Rb2HgSe2 (Pbam), (021) slab / r2SCAN+rVV10 / surface energy 0.25 J/m2
gamma-TeO2 (P212121) / HSE06 / theoretical direct band gap 4.47 eV [experiment: TeO2 (alpha-TeO2 (paratellurite), P41212): smallest direct gap 3.79 eV (powder, diffuse reflectance spectroscopy)]
TmPdGa5 (P4/mmm), (102) slab / r2SCAN / work function φ 4.13 eV
O3-type NaCoO2, (10-14) slab / r2SCAN+rVV10 / electron affinity (semilocal DFT) 2.21 eV / semilocal ionisation potential IP = E_vac − EV 3.99 eV
MgZnSn2As4 (I-4), substitutional In on the Sn site / the study of a defect (r2SCAN+rVV10, against HSE06's band edges) / formation energy of the defect with the Fermi level at mid-gap, under growth conditions that favour it 0.44 eV / formation energy of the defect on its preferred site (Fermi level at midgap, most favourable chemical potentials) 0.44 eV
HfBi (P4/nmm), (001) slab / RPBE / RPBE adsorption energy of O 0.16 eV
NaCa3RuO6 (R-3c) / r2SCAN / modulus of rigidity 63 GPa / E 159 GPa
Cu2ZrSn (P6_3/mmc) / r2SCAN / modulus of rigidity 55 GPa / E 144 GPa
TiSe5 (Cmcm) / r2SCAN+rVV10 / sliding energy barrier 3.42 meV/Å^2 / sliding barrier ΔE_slide (larger value if there are two inequivalent gaps) 3.42 meV/Å^2
MgTa2O4 (Pnnm) / r2SCAN / modulus of rigidity 131 GPa / E 320 GPa
Fe5Co6Ga (Immm) / OFR2 / net spin moment 1.99 Bohr magnetons per atom
Zr3AlN (Cmcm), face: (0 1 0) / r2SCAN / surface energy of the most stable (010) termination 2.03 J/m2 / work function of the most stable (010) termination 3.85 eV
Ti2MnPdSb2 (R3m) / r2SCAN / enthalpy of formation -0.53 eV atom⁻¹
cubic SrF2 / r2SCAN0 / volume per atom 16.0 Å³ per atom [experiment: volume 16.26 Å³/atom (diffraction)]
Hf3Nb2Ga3 (P6_3/mcm) / r2SCAN / volume per atom 18.4 Å³ per atom [experiment: volume 18.30 Å³/atom (diffraction)]
Sc2Pd3Sn (P-3m1) / r2SCAN / K0 128 GPa